With a model fitted to full electron-phonon transport (PBEsol, on bands fitted to HSE06's, with spin-orbit coupling), we obtain for 2H-PbI$_{2}$ (P$\bar{3}$m1) a p-type PF_max (averaged over directions, model fitted to full electron-phonon matrix elements) of 2.2 μW/(cm K²). Calculations on PrRe2C2 (Fddd) with DFT (r2SCAN) (remark: 4f moments left out) yield a net magnetization of 0.0 μB/atom. Calculations on CrMnRb$_{2}$Br$_{6}$ (I4/m) with r²SCAN+U+rVV10 yield a net magnetization of 0.0 μB/atom. Calculations on Cu$_{4}$NiLu (F$\bar{4}$3m) with DFT (r2SCAN) yield a net magnetization of 0.0 μB/atom. Calculations on ThCu$_{6}$Sr$_{5}$O$_{12}$ (C2/m) with r²SCAN+rVV10 yield an atomic volume of 13 Å³ per atom. With DD-r²SCANH with spin-orbit coupling, we obtain for ordered Mg$_{3.5}$Hg$_{0.5}$Ta$_{2}$O$_{9}$ (P3) a DD-r²SCANH direct–fundamental gap difference E$_{g}$,dir − E$_{g}$ of 0.15 eV. Calculations on BeNiTa$_{4}$H (I222) with DFT (r2SCAN) yield an atomic volume of 13 Å³ per atom. Calculations on KIO$_{2}$F$_{2}$ (P2$_{1}$) with r²SCAN+rVV10 yield a calculated band gap of 3.9 eV. With DFT (r2SCAN), we obtain for GaBaSbO (Cmcm) an electron density-of-states effective mass of 0.21 m_e, a lightest principal electron mass of 0.07 m_e, a m*$_{e}$ along the heaviest axis of 0.46 m_e, a splitting between the lowest and next conduction bands at the conduction band minimum of 1.25 eV, a hole DOS mass of 1.01 m_e and an effective hole mass m$_{h}$* along the direction of smallest mass of 0.24 m_e. With r²SCAN with independent particles and HSE06's gap, at 589 nm, we obtain for NaBr$_{2}$ClO$_{2}$ (C2) (gap: HSE06, wavelength: 589, thickness: 500) a sub-direct-gap refractive index n(589 nm) of 2.09 and an optical birefringence at λ = 589 nm (provided ħω is below the direct bandgap) of 1.341. With TASK, we obtain for GaLiGeSe$_{4}$ (I$\bar{4}$) a calculated difference between the minimum direct gap and the fundamental gap with the TASK functional of 0.27 eV. Calculations on TlSbO$_{3}$ (R$\bar{3}$) with DFT (r2SCAN) yield an atomic volume of 18 Å³ per atom. When TlSbO3 (P6322) is measured, the volume is 17.40 Å³/atom (diffraction). With DFT (r2SCAN), we obtain for ThSeS (Pnma) an atomic volume of 24 Å³ per atom. Calculations on Ac$_{4}$O$_{5}$Te (P$\bar{3}$m1) with a calculation of effective masses (r²SCAN on HSE06's structure, without spin-orbit coupling) (remark: or more) yield a m$_{h}$* along the heaviest direction of 50 m_e. Calculations on Ga$_{5}$Sr$_{5}$Si$_{3}$H$_{2}$ (R3m) with DFT (r2SCAN) yield an atomic volume of 23 Å³ per atom. With Boltzmann equation in r²SCAN, we obtain for CaCs$_{2}$SiO$_{4}$ (Pmn2$_{1}$) (temperature: 300) a mean relative phonon linewidth at 300 K (BTE, r2SCAN) of 8.1 %. Calculations on Ac$_{2}$La$_{4}$O$_{6}$Te$_{3}$ (I4/mmm) with DFT (PBEsol) yield an atomic volume of 22 Å³ per atom. Calculations on AlCuGeSe$_{4}$ (I$\bar{4}$) with a calculation of masses (PBEsol's bands fitted to HSE06's, with spin-orbit coupling) yield an assured m*$_{DOS}$,e (HSE06) of 0.57 m_e and a HSE06 limited electron DOS mass of 0.57 m_e. With DFT (r2SCAN), we obtain for SnCu$_{2}$BaSe$_{4}$ (Ama2) (nonmagnetic calculation) a formation enthalpy of -0.9 eV per atom. Calculations on Cu$_{2}$Sr$_{2}$Li$_{9}$N$_{5}$ (Cmmm) with DFT (r2SCAN) yield a net magnetization of 0.0 μB/atom. With r²SCAN's bands with HSE06's correction to the gap (with spin-orbit coupling), we obtain for CaBe2N2 (P-3m1) (temperature: 300, carriers: holes, doping: 19) a calculated energy gap including spin-orbit interaction of 3.08 eV. With DFT (PBEsol), we obtain for LaYBi2 (R-3m) a minimum eigenvalue of the electron-phonon resistivity tensor ρ$_{e}$-ph at 300 K of 27.11 uOhm cm, a ρ$_{max}$/ρ$_{min}$ over crystal directions of 1.02, a resistivity due to phonon scattering at 77 K, calculated with Ziman's formula of 5.26 uOhm cm, a phonon-limited TCR at 300 K of 0.35 % per K, a Drude scattering time τ at 300 K of 38.6 fs and an unscreened plasma energy ħω_p calculated with the PBEsol functional of 2.15 eV. Calculations on ScSe$_{2}$S (Cmcm) with DFT (r2SCAN) yield a planar-surface α$_{s}$ of 36 %, a LSPR quality factor −ε′/ε″ (λ = 633 nm) of 2.11, an optical reflectivity at a wavelength of 633 nm of 70 % and a visible light transmittance of a film 10 nm thick of 60 %. Calculations on BeTc$_{2}$ (I4/mcm) with anisotropic Eliashberg theory in PBEsol yield an anisotropic Eliashberg T$_{c}$ of 1.7 K.